PtRuFeTa (space group Pmmm, No. 47) was studied in r2SCAN + spin-orbit coupling, where its MCA constant equals 0.99 MJ/m³, its E$_{MCA}$ equals 0.36 meV per magnetic atom, its anisotropy field equals 4.6 T, its magnetic hardness parameter κ equals 2.06 and its upper bound on (BH)_max equals 59 kJ/m³.
Within HSE06 + spin-orbit coupling, Ba4SrTe5 (space group R-3m) is found to have a thermoelectric power of the undoped crystal at 900 K with density-of-states scattering of -325 μV/K.
Within r²SCAN, the 189Os Mössbauer parameters of OsLi$_4$O$_5$ (space group I4/m, No. 87) is found to have an Os quadrupole interaction eQV_zz of 9.73 mm/s, a V$_{zz}$(Os) of 13.7 ×10²¹ V/m² and a (V$_{xx}$ − V$_{yy}$)/V$_{zz}$ at the Os site of 0.00.
Within r2SCAN with HSE06 band edges, interstitial Sn (Sn$_{i}$) in SnBa$_2$ (space group Pnma, No. 62) (remark: further charges may be stable) is found to have a trap level E$_t$ − E$_v$ (1+/0) of 0.06 eV and a donor ionization energy (1+/0) of 0.30 eV.
Within HSE06, Se at the O position (SeO) in O$_{45.45}$Hf$_{18.18}$Si$_{18.18}$N$_{18.18}$ glass (site-averaged) (remark: this method failed its lab check in oxides; a learned potential made the glass) is found to have an effective correlation energy U_eff at q = +1 of -0.58 eV.
FeYCsS$_3$ (space group P2$_1$/m, No. 11) was studied in r2SCAN+rVV10 shifted to the HSE06 gap, where its computed optical absorption onset relative to E$_g$ equals 0.01 eV and its ideal PCE at 0.5 μm absorber thickness (direct transitions only) equals 11.8 %.
SnCaBa (space group Pnma, No. 62) was studied in r2SCAN + spin-orbit coupling (remark: The undoped crystal's own electrons and holes change the coefficient by 10 μV/K or more up to 10¹⁹ per cm³ at 600 K and up to 10²⁰ at 900 K, and the second set's often at heavier doping and lower temperature too. Those values, of which some even have their sign reversed, hang on the gap, and on giving electrons and holes the same relaxation time. r2SCAN usually makes a gap too narrow. HSE06 gives these bands a gap of 0.57 eV), where its intrinsic S$_{aa}$(900 K) equals -12 μV/K.
spinel FeCr2S4 (space group Fd-3m) was studied in r²SCAN, where its magnetic moment per atom equals 0.3 μB/atom. In experiments on it, the net moment is 0.269 μB/atom (at 4.2 K, by magnetometry, on a single crystal).
Electrons in Fe2TiSi (space group Fm-3m) was studied in HSE06 + spin-orbit coupling, where its max. power factor/τ (T = 300 K) equals 37 ×10¹⁰ W/(m K² s), its max. power factor/τ (T = 600 K) equals 75 ×10¹⁰ W/(m K² s) and its max. power factor/τ (T = 900 K) equals 90 ×10¹⁰ W/(m K² s).
Within r2SCAN + spin-orbit coupling, V$_2$RhS$_4$ (space group C2/m, No. 12) is found to have an orbital magnetic moment of rhodium with spins along [0.05 1 0.94] of -0.005 Bohr magnetons, an orbital magnetic moment of vanadium with spins along [0.05 1 0.94] of -0.013 Bohr magnetons, an orbital magnetic moment of rhodium with spins along [−0.50 1 −0.72] of -0.001 Bohr magnetons and an orbital magnetic moment of vanadium with spins along [−0.50 1 −0.72] of -0.015 Bohr magnetons.
Within r2SCAN+rVV10 shifted to the HSE06 gap, KGeVTe$_3$ (space group P2$_1$/m, No. 11) is found to have an energy at which direct absorption first reaches 10 per micrometre of 1.44 eV.
Ba at the K position (BaK) in potassium uranate (space group I4/mmm, No. 139) (Δμ at the growth limit of lowest defect ΔH$_f$) was studied in r2SCAN with HSE06 band edges (remark: further charges may be stable), where its formation energy in the 0 charge state with the Fermi level at the valence band maximum equals 0.14 eV.
Within r2SCAN with HSE06 band edges, Mo at the vanadium position (Mo$_{V}$) in LaV$_2$O$_9$I (space group Pbcm, No. 57) (Wyckoff position 4d (0.18, 0.77, 0.25), chemical potentials set by the host's decomposition products) (remark: further charges may be stable) is found to have a formation energy in the +1 charge state with the Fermi level at the valence band maximum of -1.66 eV and a formation energy in the 0 charge state with the Fermi level at the valence band maximum of 1.50 eV.
Within r2SCAN+rVV10 shifted to the HSE06 gap, C$_{22}$H$_{12}$N$_4$ (space group P$\bar{1}$, No. 2) is found to have an α at 589 nm (direct transitions only) of 40 per μm.
Re$_4$Ca$_{11}$O$_{24}$ (space group I4$_1$, No. 80) was studied in r²SCAN, where its C16 equals -9.0 GPa.
Within r2SCAN+rVV10, Al$_2$Sr$_2$Ba (space group Cmc2$_1$, No. 36) is found to have a plasma frequency ω$_p$ of 1.17 eV, a v$_F$,rms of 1.57 ×10⁵ m/s, an electrical resistivity times electron MFP of 63.8 ×10⁻¹⁶ Ω m², a smallest intraband plasma frequency of 0.67 eV, a Drude plasma energy (maximum over directions) of 1.74 eV and a resistivity–mean free path product along the best axis of 33.1 ×10⁻¹⁶ Ω m².